Calculations on YAg2 (I4/mmm) with hybrid DFT (HSE06) yield a computed energy band gap of 0.00 eV.
Calculations on zincblende cobalt mononitride (under 6 GPa) with HISS yield a computed energy band gap of 0.00 eV.
Calculations on Y5GaN6 (P2/m) with hybrid DFT (HSE06) yield a computed energy band gap of 1.44 eV.
With vdW-DF3-opt1, we obtain for Cd₃Be₃S₂Se₄ (P3m1, No. 156) a computed energy band gap of 1.08 eV.
With HSE03, we obtain for Ge3Te4 (R-3m) a computed energy band gap of 0.00 eV.
Calculations on cubic zinc(II) selenide (uniaxially strained by +3% along [110]) with r2SCAN+D3(BJ) yield a computed energy band gap of 1.84 eV. In the lab, unstrained ZnSe (F-43m) shows a band gap of 2.6 eV (300 K).
With vdW-DF2, we obtain for AlBN₂ (Pmn2₁, No. 31) a computed energy band gap of 4.81 eV.
With hybrid DFT (HSE06), we obtain for magnesia (MgO) (P4₂/mnm, No. 136) (ε = -1.5% along [110], all other strain components zero) a computed energy band gap of 5.08 eV. In the lab, unstrained MgO (magnesia, Fm-3m) shows a band gap of 7.8 eV.
Calculations on Sc₃InY₂N₆ (P3m1, No. 156) with evGW0@PBEsol yield a computed energy band gap of 1.20 eV.
With evGW0@r2SCAN, we obtain for LiNbO3-type lithium tantalate ((10-10)-plane biaxial strain: +1.6%, cell clamped out of plane) a computed energy band gap of 5.81 eV. Measurements on unstrained LiTaO3 (R3c) find a band gap of 4.53 eV (powder, diffuse reflectance).
With PBE0, we obtain for zincblende cadmium selenide a computed energy band gap of 2.14 eV. As measured, CdSe (F-43m) has a band gap of 1.7 eV (sphalerite, 300 K, direct).
Calculations on MgYInSiO₆ (R3, No. 146) with hybrid DFT (HSE06) yield a computed energy band gap of 4.37 eV.
Calculations on SnHfS₂Se₂ (P3m1, No. 156) with HISS yield a computed energy band gap of 1.53 eV.
With hybrid DFT (HSE06), we obtain for HfTi₂AlB (P4/mmm, No. 123) (lattice fixed to that of HfTi₂InB) a computed energy band gap of 0.00 eV.
Calculations on ZrS2 (Fd-3m) with hybrid DFT (HSE06) yield a computed energy band gap of 1.24 eV. In experiments on ZrS2 (1T, P-3m1), the band gap is 1.68 eV.
With DFT-LDA, we obtain for Ta5W (P-3m1) a computed energy band gap of 0.00 eV.
Calculations on 2H delafossite silver aluminum oxide with DSH yield a computed energy band gap of 3.51 eV. Experimentally, AgAlO2 (β, cristobalite type) has a band gap of 2.83 eV.
Calculations on LuBiO₄ (C2/c, No. 15) with WC yield a computed energy band gap of 0.75 eV.
With HSEsol, we obtain for Mo₅Ru₃ (P4/mmm, No. 123) (lattice fixed to that of Ta₅Ru₃) a computed energy band gap of 0.00 eV.
Calculations on SnTiO₃ (P2₁/m, No. 11) with TASK yield a computed energy band gap of 2.59 eV. As measured, SnTiO3 (R-3) has a band gap of 1.82 eV (powder, diffuse reflectance).
Calculations on Cd₄Hg₂S₄TeSe (P1, No. 1) (+1.5% (001) biaxial strain) with PBEsol0 yield a computed energy band gap of 1.65 eV.
Calculations on zinc silicate-II (under 3 GPa) with hybrid DFT (HSE06) yield a computed energy band gap of 4.85 eV. As measured, Zn2SiO4 (willemite, R-3) at ambient pressure has a band gap of 5.4 eV.
With DFT (r2SCAN), we obtain for Ge₂HfO₄ (P4₂/mbc, No. 135) a computed energy band gap of 2.21 eV.
Calculations on Sc₂CuAl₃ (P-6m2, No. 187) with hybrid DFT (HSE06) yield a computed energy band gap of 0.00 eV.